Simulation summary

HSE06 hybrid DFT run on W2S3Se, 2D sheet, biaxially strained in plane by +1.5% finished: calculated band gap = 2.21 eV
DFT-LDA run on AlB5N6 [Cm], -3.6% biaxial strain in the (100) plane, other dimensions held finished: calculated band gap = 4.10 eV
PBE0@PBE run on cesium sulfide [P4_2/mnm] finished: calculated band gap = 2.65 eV
GW (G₀W₀@PBEsol) run on BaMg2P2 [P-3m1], +2.25% biaxial strain in the (0001) plane finished: calculated band gap = 1.80 eV
GGA-PBE run on HfSe2 [I-42d] finished: calculated band gap = 1.99 eV; vs lab value: HfSe2 (P-3m1): band gap 1.1 eV
HSE06@PBE run on MgGe3O7 [C2] finished: calculated band gap = 4.72 eV
r2SCAN meta-GGA run on Hg2CdMgS4 [Pmm2] finished: calculated band gap = 1.05 eV
GGA-PBE run on Ba2ScSbO6 [Fm-3m] finished: calculated band gap = 3.24 eV; vs lab value: band gap 4.2 eV (powder, diffuse reflectance)
HSE06@PBE run on Zn2SeTe [P3m1], under 8 GPa pressure finished: calculated band gap = 1.60 eV; vs lab value: ZnSe0.5Te0.5 (alloy, F-43m) at ambient pressure: band gap 2.3 eV
GGA-PBE run on cupric oxide [P4_2/mmc], biaxially strained by +3% in the (001) plane finished: calculated band gap = 0.00 eV
GGA-PBE run on InAgAuPd [F-43m], biaxially strained by +0.75% in the (111) plane finished: calculated band gap = 0.00 eV
HSE06@PBE run on GeSi2O6 [C222], biaxially strained by +2% in the (100) plane, cell otherwise fixed finished: calculated band gap = 6.05 eV
PBE0@PBE run on Cs2O6IBr [Cm], -3% biaxial strain in the (001) plane finished: calculated band gap = 4.93 eV
GGA-PBEsol run on LiKO8I2 [R-3m] finished: calculated band gap = 2.04 eV
r2SCAN meta-GGA run on NbCrPbSrO6 [F-43m] finished: calculated band gap = 1.68 eV
GGA-PBE run on Ce2SnS5 [Pbam], +1% biaxial strain in the (100) plane finished: calculated band gap = 0.00 eV
HSE06 hybrid DFT run on NaCl-type vanadium monoxide, using the VN cell parameters finished: calculated band gap = 0.00 eV
DFT-LDA run on Ni3Rb2S4 [Fmmm], uniaxial strain ∥ [010]: -2.25% finished: calculated band gap = 0.63 eV
HSE06 hybrid DFT run on SrTiO3 [Amm2] finished: calculated band gap = 3.36 eV; vs lab value: SrTiO3 (perovskite, Pm-3m): band gap 3.26 eV
HSE06@PBE run on Al7Te10 [R32], biaxially strained by -1% in the (10-10) plane (remark: doubtful: the k-points may have missed a band edge, or a crossing of bands) finished: calculated band gap = 2.19 eV
GGA-PBE run on Ni2Mn [P-3m1] finished: calculated band gap = 0.00 eV
HSE06 hybrid DFT run on CoCl2, sheet, +1.2% biaxial strain in its plane finished: calculated band gap = 4.18 eV
DFT-LDA run on tellurium diiodide [P4_2/mnm], under 1 GPa pressure (remark: doubtful: the gap is so narrow that the bands may be crossed or inverted) finished: calculated band gap = 0.10 eV
DFT-LDA run on Al2V [P6/mmm] finished: calculated band gap = 0.00 eV
optB88-vdW run on ScLuO2Br2 [P4mm] finished: calculated band gap = 3.32 eV
r2SCAN meta-GGA run on Ti6Nb2Si7Ge [Pmmm], under 4 GPa pressure finished: calculated band gap = 0.00 eV
HSE06@PBE run on Zn2CdMgS4 [Amm2], biaxially strained by +3.6% in the (010) plane finished: calculated band gap = 2.59 eV
PBEsol+D3 run on anti-Ruddlesden–Popper Ba4As2O [I4/mmm], +1.6% biaxial strain in the (100) plane finished: calculated band gap = 0.75 eV
HSE06 hybrid DFT run on PtSnS2Se2, 2D sheet, biaxially strained in plane by +0.8% (remark: doubtful: the k-points may have missed a band edge, or a crossing of bands) finished: calculated band gap = 1.63 eV
GGA-PBE run on manganese sulfide [Cmc2_1] finished: calculated band gap = 1.21 eV
GGA-PBEsol run on InPr3N [Pm-3m], biaxially strained by +1.6% in the (001) plane, cell otherwise fixed finished: calculated band gap = 0.00 eV
PBE0@PBE run on SnGeO4 [Cmmm] finished: calculated band gap = 3.07 eV